Computed values

r²SCAN gives HgCd2MgTe4 in Amm2 a lattice parameter along the a axis of 4.632 angstrom, a b-axis length of 9.235 angstrom and a lattice parameter c of 13.07 angstrom.
LDA predicts that a two-dimensional crystal of CdI2 in P-3m1 (3L) has a calculated minimum direct band gap of 2.416 eV. Experiment gives CdI2 (P63mc) a smallest direct gap of 3.8 eV (at an unstated temperature, by optical reflectivity, on a single crystal).
HSE predicts that CuAg2Au5(100) surface in I4/mmm (8.0 Å thin film) has a calculated band gap E_g of 0.0 eV.
GGA-PBEsol gives AuPdMg3 in Cmcm a B_0 of 74 GPa.
r²SCAN predicts that Sr5Ca3Ni2S12 in R32 has a mean atomic volume of 23 Å^3/atom.
GGA-PBEsol gives the neutral point defect V_{W} in Co5RuWNb in Pmm2 (32-site supercell) a density of electronic states g(E) within roughly 0.4 eV on either side of the Fermi level of 1.249 states/eV per atom.
r²SCAN gives GaIn2NSb2(11-20) surface in P3m1 (4.1 Å thin film) a calculated minimum direct band gap of 1.685 eV.
TM gives ZnPrSbO in P4/nmm (remark: doubtful) a maximum atom-resolved spin moment of 1.916 μ_B.